Computed values

DFT-r2SCAN gives monoclinic Bi2Te2O7 (space group C2/m) (+1% [100] uniaxial strain) a lattice constant a of 8.244 Å, a lattice constant b of 7.828 Å, a lattice constant c of 5.807 Å, a density of 7.037 g/cm³, a mean distance to the nearest neighbour of 2.014 Å and a shortest distance from Te to its first shell of neighbours of 1.896 Å.

r2SCAN+D3(BJ) gives hexagonal WTiMo2S8 (space group P-6m2) a lattice constant a of 3.203 Å, a lattice constant c of 24.54 Å, a density of 5.179 g/cm³ and a mean distance to the nearest neighbour of 2.406 Å.

DFT-PBEsol gives GaAlNAs (space group R3m) a lattice constant a of 3.499 Å, a lattice constant c of 18.09 Å, a density of 4.822 g/cm³, a mean distance to the nearest neighbour of 2.085 Å, a shortest distance from Ga to its first shell of neighbours of 1.973 Å and a longest distance from Ga to its first shell of neighbours of 1.973 Å.

DFT-r2SCAN gives cubic Cu3Pt (space group Pm-3m) a lattice constant a of 3.684 Å, a density of 12.81 g/cm³, a mean distance to the nearest neighbour of 2.605 Å and a mean distance from Cu to its 12 nearest neighbours of 2.605 Å. Experimentally, it has a = 3.717 Å (cubic).

DFT-r2SCAN predicts that rhombohedral Ca2LaTaO6 (space group R-3) (10 GPa) has a lattice constant a of 5.830 Å, a lattice constant c of 13.78 Å, a density of 6.090 g/cm³, a mean distance to the nearest neighbour of 2.067 Å, a shortest distance from Ca to its first shell of neighbours of 2.247 Å and a longest distance from Ca to its first shell of neighbours of 2.518 Å.

DFT-r2SCAN predicts that orthorhombic Bi2WO6 (space group Aea2) (-2.25% [010] uniaxial strain) has a lattice constant a of 5.536 Å, a lattice constant b of 16.19 Å, a lattice constant c of 5.536 Å, a density of 9.342 g/cm³, a mean distance to the nearest neighbour of 1.979 Å and a longest distance from O to its first shell of neighbours of 2.772 Å. Measurements on Bi2WO6 (Aea2) find a = 5.461 Å (nanostructure, powder XRD, on the paper's own axes). Measurements on unstrained Bi2WO6 (Pca21) find a density of 9.5 g/cm³.

DFT-r2SCAN gives rhombohedral TiSi3C4 (space group R3m) (4 GPa) a lattice constant a of 3.108 Å, a lattice constant c of 30.99 Å, a density of 3.461 g/cm³, a mean distance to the nearest neighbour of 1.892 Å, a shortest distance from Ti to its first shell of neighbours of 1.972 Å and a longest distance from Ti to its first shell of neighbours of 2.065 Å.

DFT-r2SCAN gives W2Mo (space group Cmcm) a lattice constant a of 3.162 Å, a lattice constant b of 13.41 Å, a lattice constant c of 4.473 Å, a density of 16.23 g/cm³ and a mean distance to the nearest neighbour of 2.737 Å.

DFT-r2SCAN predicts that trigonal In2Ga4P3Sb3 (space group P3m1) has a lattice constant a of 4.208 Å, a lattice constant c of 20.59 Å, a density of 5.085 g/cm³ and a mean distance to the nearest neighbour of 2.478 Å.

DFT-r2SCAN predicts that SrRuRhP2 (space group I-4m2) has a lattice constant a of 3.963 Å, a lattice constant c of 11.82 Å, a density of 6.323 g/cm³ and a mean distance to the nearest neighbour of 2.520 Å.

DFT-r2SCAN gives tetragonal Cs3CdH5 (space group I4/mcm) a lattice constant a of 8.377 Å, a lattice constant c of 12.70 Å, a density of 3.847 g/cm³ and a mean distance to the nearest neighbour of 2.398 Å. As measured, Cs3CdH5 (I4/mcm) has a = 8.424, c = 12.592 Å.

DFT-r2SCAN gives chalcopyrite ZnSnSb2 (-1% [110] uniaxial strain) a lattice constant a of 6.280 Å, a lattice constant c of 12.73 Å, a density of 5.657 g/cm³, a mean distance to the nearest neighbour of 2.684 Å, a shortest distance from Sb to its first shell of neighbours of 2.636 Å and a longest distance from Sb to its first shell of neighbours of 2.834 Å. Experimentally, unstrained ZnSnSb2 (chalcopyrite, I-42d) has a = 6.273, c = 12.546 Å (298 K) and a density of 5.752 g/cm³ (X-ray).

DFT-r2SCAN predicts that tetragonal Ca3AgIn2 (space group P4/mmm) has a lattice constant a of 3.793 Å, a lattice constant c of 11.37 Å, a density of 4.649 g/cm³, a mean distance to the nearest neighbour of 3.263 Å and a mean distance from Ag to its 8 nearest neighbours of 3.231 Å.

DFT-r2SCAN gives chalcopyrite ZnGeSb2 a lattice constant a of 6.119 Å, a lattice constant c of 12.16 Å, a density of 5.565 g/cm³, a mean distance to the nearest neighbour of 2.637 Å, a shortest distance from Ge to its first shell of neighbours of 2.659 Å and a longest distance from Ge to its first shell of neighbours of 2.659 Å.

DFT-r2SCAN predicts that trigonal CsLaPbF6 (space group P3) has a lattice constant a of 6.812 Å, a lattice constant c of 3.838 Å, a density of 6.384 g/cm³ and a mean distance to the nearest neighbour of 2.494 Å.

r2SCAN+D3(BJ) gives orthorhombic O (space group Cmcm) (remark: doubtful) a lattice constant a of 7.502 Å, a lattice constant b of 4.109 Å and a mean distance to the nearest neighbour of 1.203 Å.